Simulation summary

Calculations on cubic InSc₃ with DFT (LDA) yield a volume of 21.2 Å³ per atom. In the lab, InSc3 (P63/mmc) shows a volume of 23.13 Å³/atom (diffraction).

With MEAM (force field), we obtain for L12 Pd₃V (uniaxial strain ∥ [001]: +4.5%) a volume of 14.6 Å³ per atom. In the lab, unstrained Pd3V (I4/mmm) shows a volume of 14.34 Å³/atom (diffraction).

Calculations on ordered Ga₀.₄Al₀.₆P in R3m with GFN1-xTB (tight binding) yield a volume of 21.8 Å³ per atom.

Calculations on Al₃Cu₂ in P3̄m1 with DFT-PBEsol yield a volume of 14.5 Å³ per atom.

Calculations on C₃Si in Pmma with DFT-PBEsol yield a volume of 8.0 Å³ per atom.

With rev-vdW-DF2, we obtain for GaSeTe in P1 a volume of 27.3 Å³ per atom.

With DFT-PBEsol, we obtain for ordered Hf₁.₅Zr₀.₅P₂O in Amm2 a volume of 25.3 Å³ per atom.

With DFT-r2SCAN, we obtain for Cu₃IrSc₄ in I4/mmm (I4/mmm ordering, 42% unlike pairs) a volume of 16.8 Å³ per atom.

Calculations on Sc₂LuLa₃O₉ in P3m1 with DFT-HSE06 yield a volume of 14.0 Å³ per atom.

With DFT-PBEsol, we obtain for SnAg₂SrS₄ in I222 a volume of 23.1 Å³ per atom.

Calculations on Ni₂CoMn in Pmmm (-1.5% equibiaxial strain in (001)) with MACE-MPA-0 (machine-learned potential) yield a volume of 11.2 Å³ per atom.

Calculations on ordered Al₀.₄Ga₀.₆As in Imm2 with DFT-r2SCAN yield a volume of 22.8 Å³ per atom.